Calculated properties

[revPBE] Hf2SSe3 in P-3m1: calculated smallest direct gap = 1.200 eV [observed: Hf2SSe3 (alloy, P-3m1): band gap 1.35 eV (300 K, optical absorption edge)]